[r2SCAN meta-GGA] Sr2Sn3O8 (space group C2/m): volume = 14.9 Å3/atom
[r2SCAN+rVV10] Sr2PrInTe5 (space group Cmc21): volume = 34.8 Å3/atom
[r2SCAN meta-GGA] Ge3Ti5 (space group P63/mcm): volume = 16.0 Å3/atom; vs experimental value: volume = 16.06 Å³/atom (diffraction)
[r2SCAN meta-GGA] Zr5CrSb2 (space group I4/mcm): volume = 21.6 Å3/atom
[r2SCAN+rVV10] CsPdSn (space group Pnma): volume = 32.9 Å3/atom
[HSE06+D3] NaLiS (space group P4/nmm): volume = 16.0 Å3/atom
[HSE06+D3] Ag2SnTeS2 (space group Cmc21): volume = 26.1 Å3/atom
[HSE06 hybrid DFT] Cu2K2S4Th (space group C2/m): volume = 23.4 Å3/atom
[r2SCAN+rVV10] AgLa3Ru (space group Cmcm): volume = 29.0 Å3/atom
[HSE06 hybrid DFT] Ag2S3SnTeZn (space group P1): volume = 25.4 Å3/atom
[r2SCAN meta-GGA] BaCu2S4Sn (space group P3121): volume = 23.1 Å3/atom
[r2SCAN+rVV10] Ca2GeS4 (space group Pnma): volume = 25.0 Å3/atom
[r2SCAN meta-GGA] MnIrCl6 (space group Fm-3m): volume = 27.7 Å3/atom
[r2SCAN+rVV10] Li3Pd4Te (space group Im-3m): volume = 14.6 Å3/atom
[r2SCAN meta-GGA] LiNi4O5 (space group I4/m): volume = 8.7 Å3/atom
[r2SCAN meta-GGA] Gd3YO6 (space group Ia-3): volume = 15.5 Å3/atom